Computed values

[r2SCANh] SnSi7 (P-43m): theoretical E_g^dir = 0.807 eV
[PBEsol] ordered AlP0.5As0.5 (R3m), +0.5% biaxial strain in the (0001) plane: theoretical E_g^dir = 2.100 eV
[GW (G0W0 from PBE)] In2GaAlN4 (Cm): theoretical E_g^dir = 1.349 eV
[B3LYP] ordered Al0.75In0.25P (P-43m), +1% uniaxial strain along [001], other dimensions held: theoretical E_g^dir = 3.024 eV
[LAK] GaAs (R-3m): theoretical E_g^dir = 1.318 eV [observed: GaAs (cubic, F-43m): band gap = 1.35 eV]
[PBE+D3(BJ)] B3 MgSe: theoretical E_g^dir = 2.718 eV [observed: band gap = 4.0 eV (zincblende)]
[LDA (VWN)] beta-BiI: theoretical E_g^dir = 0.524 eV [observed: band gap = 0.09 eV (ARPES)]
[HSE06] ordered GaSe0.5S0.5, 2D sheet: theoretical E_g^dir = 3.034 eV
[MS2] CsCl-type CsBr: theoretical E_g^dir = 5.237 eV [observed: band gap = 7.3 eV]
[TPSS] BaSrHf2O6 (P4/mmm): theoretical E_g^dir = 4.053 eV
[HSE06@PBE] ordered In0.5Al0.5N (P3m1), on the lattice of GaAlN2: theoretical E_g^dir = 2.091 eV [observed: In0.5Al0.5N (alloy, wurtzite, P63mc): optical gap = 2.56 eV (film, sputtered on sapphire, degenerate n-type 10^20-10^21 cm-3, Burstein-Moss shifted)]
[revPBE] Sc2InGaO6 (R3), -1% uniaxial strain along [0001]: theoretical E_g^dir = 3.533 eV
[HSE06@PBE] InGaAlN3 (Imm2), +1.2% biaxial strain in the (001) plane: theoretical E_g^dir = 2.303 eV
[GW (G0W0 from PBEsol)] GaAlO3 (R-3): theoretical E_g^dir = 6.499 eV [observed: GaAlO3 (alloy, R-3c): band gap = 6.45 eV (film, XPS energy-loss onset)]
[HSEsol] ordered Ge0.75Si0.25 (P63mc): theoretical E_g^dir = 0.830 eV
[rSCAN] tetragonal SrC2 (I4/mmm): theoretical E_g^dir = 2.766 eV